First-principles data

- Mg2WO5 (space group Cmcm): PBEsol static k value 36.2
- Ti2CGe (space group R3m): r²SCAN+SOC atomic volume 13.3 Å³ per atom
- S4 Ti1 Zr1 (space group P-3m1, trigonal), -0.75% biaxial strain in the (0001) plane: HSE06+D3(BJ) theoretical direct band gap 1.270 eV
- Ag3PS4 (space group P-43m): HSE06 theoretical band gap E_g 1.15 eV; vs experiment: Ag3PS4 (Pmn21): band gap = 2.43 eV (powder, diffuse reflectance)
- Cu5 Ni1 Sn2 (space group Amm2, orthorhombic): MACE-MPA-0 (machine-learned potential) lowest zone-center optical phonon frequency (negative if imaginary) 74.20 1/cm
- Ga1 Sb1 Ti1 (space group P4/nmm, tetragonal): r2SCAN atomic volume 19.2 Å³ per atom
- Ga2 S1 Se2 (space group Cm, monoclinic), -4.5% biaxial strain in the (100) plane: PET-OMAD-S+D3(BJ) (machine-learned potential) (remark: without LO-TO splitting) highest Γ-point phonon frequency 365 1/cm
- Be1 S1 (space group P-3m1, trigonal): r²SCAN+D3(BJ) (remark: doubtful: two programs disagree under rev-vdW-DF2) c-axis lattice thermal conductivity at room temperature 3.740 W/m-K